Computed values

We ran HSE06 hybrid DFT on Mg3ZrAg4 (P4/mmm) (remark: without LO-TO splitting) and found that its highest zone-center phonon is 233 cm⁻¹.

We ran SOGGA11 on Hg<sub>2</sub>ZnSeTe<sub>2</sub> (No. 44) (uniaxially strained by -2.4% along [100]) (remark: without LO-TO splitting) and found that its highest zone-center phonon is 172 cm⁻¹.

When Cs<sub>2</sub>KYCl<sub>6</sub> (No. 225) (lattice parameters set to Cs<sub>2</sub>KScCl<sub>6</sub> values) is calculated with r2SCAN meta-GGA (remark: without LO-TO splitting), the highest zone-center phonon is 311 cm⁻¹.

We ran DFT-LDA on SrAg<sub>2</sub>Te<sub>2</sub> (No. 139) (remark: without LO-TO splitting) and found that its highest zone-center phonon is 142 cm⁻¹.

We ran HSE06 hybrid DFT on FePd<sub>2</sub>Cu (No. 123) (uniaxially strained by +0.75% along [001]) (remark: doubtful: the cells may be in different spin or electronic states, so their differences needn't come from the stated change; without LO-TO splitting) and found that its highest zone-center phonon is 231 cm⁻¹.

We ran PET-OMAD-S (machine-learned potential) on Ga6AlAsSb6 (Imm2) (remark: without LO-TO splitting) and found that its highest zone-center phonon is 319 cm⁻¹.

In the lab, Cs2AgBiBr6 (Fm-3m) shows a highest zone-centre phonon of 177 cm⁻¹ (by Raman spectroscopy, on a single crystal). When elpasolite Cs<sub>2</sub>AgBiBr<sub>6</sub> (at 2 GPa) is calculated with DFT (PBEsol) (remark: without LO-TO splitting), the highest zone-center phonon is 196 cm⁻¹.

When Mn<sub>2</sub>FeNi (No. 25) (at 4 GPa) is calculated with MEAM (force field) (remark: without LO-TO splitting), the highest zone-center phonon is 264 cm⁻¹.